[r2SCAN] CuInSn [F-43m]: volume per atom = 21.3 Å³ per atom
[GW (G0W0 from HSE06)] HfTiS3Se [Cm]: computed Eg (direct) = 1.209 eV
[r2SCAN] Cr3B4 [Immm, #71], at 8 GPa: length of lattice vector a = 2.874 Å, lattice parameter b = 2.906 Å, unit-cell parameter c = 12.89 Å, calculated density = 6.147 g/cm3, average nearest-neighbor distance = 1.905 Å, min. B–1NN distance = 1.711 Å; vs measured: Cr3B4 (Immm): a = 2.949, b = 2.992 Å (powder, X-ray diffraction, on the paper's own axes); Cr3B4 (Immm) at ambient pressure: density 5.76 g/cm³ (theoretical density)
[PBEsol+DMFT] Fe5RhPt2 [P3m1, #156]: highest long-lived on-site d-electron moment in the paramagnetic (PM) phase = 2.452 μ_B, instantaneous d-shell moment (maximum over sites) = 2.742 μ_B
[GW (G0W0 from r²SCAN)] Ca2Cu2Cr2TeS5 [Pm]: computed E_gap = 1.28 eV
[optB88-vdW] Sc2TaNbO8 [P2] (remark: doubtful: it includes the strain energy of another functional's geometry): ΔHf = -3.42 eV/atom
[rev-vdW-DF2] ordered Cd2Ge0.5Si0.5O4 [P2/m, #10], +0.8% biaxial strain in the (010) plane: computed E_gap = 0.52 eV
[rVV10] BiSb5S2Te7 [Cm, #8]: volume per atom = 32.5 Å³ per atom